DFT results

YMg3 [#221] | DFT (r2SCAN) | calculated band gap 0.00 eV
PbPdTe [#198] | r²SCAN+rVV10 | calculated band gap 0.00 eV
Ga2SO2F4(SO4)2 [#1] | r²SCAN+rVV10 | bulk modulus 36 GPa
NaBaAs [#129] | r²SCAN+rVV10 | net moment 0.00 μB per atom
RbY2SbS5 [Cmc21] | r²SCAN+rVV10 | calculated band gap 1.72 eV
LiMgAuSn [#216] | DFT (r2SCAN) | energy of formation -0.36 eV per atom
Ra(PF6)2 [P-3m1] | r²SCAN+rVV10 | density 4.15 g/cm³ | cohesive energy 4.46 eV/atom
SrGe2 [I41/amd], temperature: 800 | PET-MAD | mean linear thermal expansion from 300 K to 800 K in dynamics under a universal potential 19.3 10⁻⁶/K | largest less least expansion among the cell's axes, from 300 K to 800 K, in dynamics under a universal potential 4.3 10⁻⁶/K
SrPt3Al2 [#191] | DFT (PBE) | net moment 0.00 μB per atom
Zn7Ga6 [#148] | DFT (LDA) | density 7.34 g/cm³ | states at Fermi level 0.32 per eV per atom
Sr2CuO4 [I4/mmm] | r²SCAN+rVV10 | density 5.59 g/cm³ | energy above competing phases 26 meV/atom | cohesive energy 4.84 eV/atom | states at Fermi level 0.19 per eV per atom
Na2SrTa2O7 [#139] | r²SCANh | net moment 0.00 μB per atom
NaTiF4 [Pbcn] | DFT (r2SCAN) | volume 13.1 Å³ per atom [expt.: volume = 13.21 Å³/atom (diffraction)]
NaSr3Zn5 [Fdd2] | DFT (r2SCAN) | energy of formation -0.14 eV per atom
Na2ReBr6 [#136] | r²SCAN+rVV10 | density 4.47 g/cm³ | cohesive energy 3.12 eV/atom
ScOs2O6 [#11] | DFT (r2SCAN) | density 8.96 g/cm³ | energy above competing phases 54 meV/atom | cohesive energy 5.94 eV/atom | states at Fermi level 0.38 per eV per atom